Simulation summary

hexagonal TiB$_{2}$ (-2.25% uniaxial strain along [11-20]) was studied in r2SCAN (remark: without LO-TO splitting), where its top zone-centre optical mode equals 961 1/cm.

Within PBEsol, rubidium lead cadmium selenide (Rb$_{2}$PbCd$_{2}$Se$_{4}$) (C2/m) (+3% uniaxial strain along [010]) (remark: without LO-TO splitting) is found to have a top zone-centre optical mode of 197 1/cm.

AgLiIn2Se4 (I-4) (on the lattice of NaLiIn2Se4) was studied in r2SCAN (remark: without LO-TO splitting), where its top zone-centre optical mode equals 268 1/cm.

Within PBEsol, Ru$_{2}$PtAg intermetallic (Pmmm) (remark: without LO-TO splitting) is found to have a top zone-centre optical mode of 217 1/cm.

Within PBEsol, TaW$_{3}$CN$_{3}$ (Pmm2) (remark: without LO-TO splitting) is found to have a top zone-centre optical mode of 671 1/cm.

MgPb2SnSe4 (C2/m) (at 2 GPa) was studied in PBEsol (remark: without LO-TO splitting), where its top zone-centre optical mode equals 211 1/cm.

Within PBEsol, barium lanthanum chloride (BaLaCl$_{5}$) (C2/c) (remark: without LO-TO splitting) is found to have a top zone-centre optical mode of 252 1/cm.

Within HSE06, K5RbP2 (P3m1) (biaxial ε∥ = +1.5%, (0001) plane) (remark: without LO-TO splitting) is found to have a top zone-centre optical mode of 176 1/cm.

Sr2Zn2In2Al3Ga (C2) was studied in PBEsol (remark: without LO-TO splitting), where its top zone-centre optical mode equals 324 1/cm.

Within PBEsol, TaAgPtPd (I-4m2) (remark: without LO-TO splitting) is found to have a top zone-centre optical mode of 197 1/cm.

Nb$_{5}$In intermetallic (P$\bar{6}$2m) was studied in PBEsol (remark: without LO-TO splitting), where its top zone-centre optical mode equals 227 1/cm.

scandium platinum phosphide (ScPtP) (P$\bar{6}$m2) was studied in PBEsol (remark: without LO-TO splitting), where its top zone-centre optical mode equals 355 1/cm.

Within r2SCAN, zirconium selenide (Zr$_{2}$Se) (P6$_{3}$/mmc) (+1% biaxial strain in the (11-20) plane) (remark: without LO-TO splitting) is found to have a top zone-centre optical mode of 234 1/cm.

LaRu$_{2}$SiAs (I4mm) was studied in HSE06 (remark: without LO-TO splitting), where its top zone-centre optical mode equals 377 1/cm.

Ta$_{2}$CuAl$_{3}$ intermetallic (R$\bar{3}$m) was studied in PBEsol (remark: without LO-TO splitting), where its top zone-centre optical mode equals 551 1/cm.

ferroelectric LiNbO$_{3}$ (-0.5% biaxial strain in the (11-20) plane) was studied in r2SCAN (remark: without LO-TO splitting), where its top zone-centre optical mode equals 892 1/cm. When unstrained LiNbO3 (R-3) is measured, the highest zone-centre phonon is 738 cm⁻¹ (powder, Raman scattering).

Na$_{3}$Sr$_{3}$AsSb$_{2}$ (P$\bar{6}$2m) (at 4.5 GPa) was studied in PET-OMat-S (machine-learned potential) (remark: without LO-TO splitting), where its top zone-centre optical mode equals 228 1/cm.

NaBiHf2O6 (Imm2) was studied in vdW-DF3-opt1 (remark: without LO-TO splitting), where its top zone-centre optical mode equals 792 1/cm.

zinc mercury sulfide (ZnHg$_{3}$S$_{4}$) (R3m) was studied in BEEF-vdW (remark: without LO-TO splitting), where its top zone-centre optical mode equals 297 1/cm.

cesium potassium magnesium antimonide (CsKMg$_{2}$Sb$_{2}$) (P4mm) was studied in PET-OMat-S+D3(BJ) (machine-learned potential) (remark: without LO-TO splitting), where its top zone-centre optical mode equals 263 1/cm.

Co3Zn (P4/mmm) was studied in r2SCAN (remark: without LO-TO splitting), where its top zone-centre optical mode equals 279 1/cm.

PtAu$_{4}$ intermetallic (I4/m) was studied in LDA (remark: without LO-TO splitting), where its top zone-centre optical mode equals 166 1/cm.

2H-WSe$_{2}$ (P6$_{3}$/mmc) (+2.25% biaxial strain in the (0001) plane) was studied in PET-OMat-S+D3(BJ) (machine-learned potential) (remark: without LO-TO splitting), where its top zone-centre optical mode equals 299 1/cm. When unstrained WSe2 (P63/mmc) is measured, the highest zone-centre phonon is 310 cm⁻¹ (resonant Raman scattering).

BaMgCu2P2 (P-3m1) was studied in PBEsol (remark: without LO-TO splitting), where its top zone-centre optical mode equals 280 1/cm.

Within HSE06+D3, LaBrI$_{2}$ (Cmcm) (+1.5% biaxial strain in the (010) plane) (remark: without LO-TO splitting) is found to have a top zone-centre optical mode of 162 1/cm.

In$_{3}$AlN$_{3}$Sb (Cm) was studied in PET-MAD-S 1.6 (machine-learned potential) (remark: without LO-TO splitting), where its top zone-centre optical mode equals 613 1/cm.

Within PET-OMat-S (machine-learned potential), PdSnIn$_{2}$ intermetallic (Cmmm) (remark: without LO-TO splitting) is found to have a top zone-centre optical mode of 191 1/cm.

Within MACE-MPA-0 (machine-learned potential), Hf$_{3}$Mn$_{2}$In intermetallic (Cmmm) (remark: without LO-TO splitting) is found to have a top zone-centre optical mode of 188 1/cm.

Within PBEsol, Ga$_{3}$NAs$_{2}$ (P3m1) (+1.2% biaxial strain in the (10-10) plane) (remark: without LO-TO splitting) is found to have a top zone-centre optical mode of 555 1/cm.

BaB$_{2}$SiS$_{6}$ (P1) was studied in r2SCAN (remark: without LO-TO splitting), where its top zone-centre optical mode equals 703 1/cm.

NiGaSn (F-43m) was studied in PBEsol (remark: without LO-TO splitting), where its top zone-centre optical mode equals 203 1/cm.

Within PBEsol, barium tungsten oxide (Ba$_{2}$WO$_{5}$) (Pnma) (+3.6% uniaxial strain along [100]) (remark: without LO-TO splitting) is found to have a top zone-centre optical mode of 826 1/cm.